PBE predicts that InAuPdSn (space group #156) has a DOS near E_F (about ±0.2 eV) of 0.507 states/eV per atom and a ⟨v_F⟩ of 7.892 10⁵ m/s.

PET-OMat-S (machine-learned potential) gives Pt4NiPdSi3 (space group #6) a Voigt–Reuss–Hill shear modulus of 53.26 GPa, an isotropic Young's modulus in the Voigt–Reuss–Hill (VRH) scheme of 145.8 GPa, an ω_max(Γ) of the simulation cell of 399.0 cm^-1 and a ΔH_mix relative to Pt4Pd2Si3 (Amm2) and Pt4Ni2Si3 (Amm2) of -6.661 meV atom⁻¹.

revPBE predicts that B2 NiMn (space group #221) has a DOS near E_F (about ±0.2 eV) of 0.720 states/eV per atom, a ⟨v_F⟩ of 3.597 10⁵ m/s, a spin polarization near E_F of -61.47 % and a largest on-site spin moment of 3.575 μB.

PBE predicts that the (010) face of monoclinic hafnium(IV) oxide (5.2 Å film) has a theoretical electronic band gap of 1.92 eV. Experimentally, bulk HfO2 (monoclinic, P21/c) has a band gap of 5.8 eV.

PBE predicts that Bi replacing Sn (Bi_{Sn}) (site 3 of 3) in HfSn3S8 (space group #8) (1 in 6) (remark: doubtful: it includes the strain energy of another functional's geometry) has a substitutional energy of 0.98 eV.

SevenNet-0 (machine-learned potential) gives the (11-20) face of BeZn2SSe2 (space group #156) (7.6 Å film) a surface energy σ of 0.18 J m⁻².

r2SCAN+rVV10 gives a freestanding sheet of Ge2SSe (space group #26) (2 layers) a theoretical electronic band gap of 1.34 eV. Experimentally, bulk Ge2SSe (alloy, Pnma) has a band gap of 1.38 eV (polarised absorption and photoreflectance).

PBE gives CaMg2As2 (space group #12) a V/N of 23.7 Å³ per atom. Experiment gives CaMg2As2 (P-3m1) a volume of 23.26 Å³/atom (diffraction).

PBEsol gives Ag6InSn (space group #123) a cell length a of 4.168 Å and a length of lattice vector c of 8.253 Å.

rSCAN gives the (10-10) face of WZ gallium monoarsenide (3.5 Å film) an IP of 5.57 eV. In experiments on GaAs (F-43m), the ionisation energy is 5.56 eV.

PBEsol gives the (11-20) face of Y2ScGaN4 (space group #160) (8.2 Å film) a theoretical min. direct gap of 0.717 eV.

PBEsol+D3 predicts that MgPb3I8 (space group #10) has a m_h* (harmonic average over directions) of 1.040 m_e.

PBEsol gives In replacing Mn (In_{Mn}) in wolframite-type manganese(II) molybdate (1 in 4) (remark: not the ground state) a substitutional energy of 0.45 eV.

PBE predicts that Cd replacing In (Cd_{In}) (6-fold site) in shandite-type Ni3In2S2 (1 in 8) has a DOS near E_F (about ±0.4 eV) of 0.478 states/eV per atom.

PBEsol predicts that a (0001) film of CoNi2 (about 12 Å thick ({111} on the underlying cubic axes), with Cu for the outermost Ni) has a DOS near E_F (about ±0.2 eV) of 1.056 states/eV per atom, a spin polarization near E_F of -66.84 % and a largest on-site spin moment of 1.591 μB.

PBE predicts that neutral interstitial Se (Se_{i}) in Cu2OSe (space group #115) (32-atom cell, from the pure elements) has a formation energy of 1.32 eV.

LDA predicts that a neutral vacant Y site (Va_{Y}) in Pt2Y (space group #227) (24-atom cell) has a mean outward NN displacement Δr around the defect of -0.074 Å and a maximum atomic displacement in the host lattice of 0.478 Å.

SCAN gives a sheet of PbHgTe2 (space group R3m) (2 layers) (remark: doubtful) an IP of 5.26 eV.

PBE predicts that a neutral vacant Li site (Va_{Li}) (5-fold site) in Li4AlTaO6 (space group #38) (36-atom cell) has a theoretical widest DOS gap near the Fermi level E_F of 3.174 eV and a theoretical highest occupied to lowest unoccupied eigenvalue gap of 0.000 eV.

PBE+D3(BJ) gives Ga2TeSe (space group #156) a C33 of 35.22 GPa, a C44 of 11.23 GPa, a ν_H of 0.244 and a m_h* (harmonic average over directions) of 0.175 m_e.

PBEsol gives the (110) face of TaNbC2 (space group #123) (6.6 Å film) a WF of 3.52 eV.

PBEsol predicts that a neutral Ti vacancy in ZrTiSi2 (space group P21/m) (32-atom cell, from the pure elements) has a formation energy of 3.55 eV.

PET-OMAD-S (machine-learned potential) gives the (11-20) face of GaAlAsSb (space group #156) (8.4 Å film) a surface energy σ of 0.49 J m⁻².

PBE gives a neutral V vacancy in TiVC2 (space group R-3m) (28-atom cell) a DOS near E_F (about ±0.4 eV) of 0.349 states/eV per atom.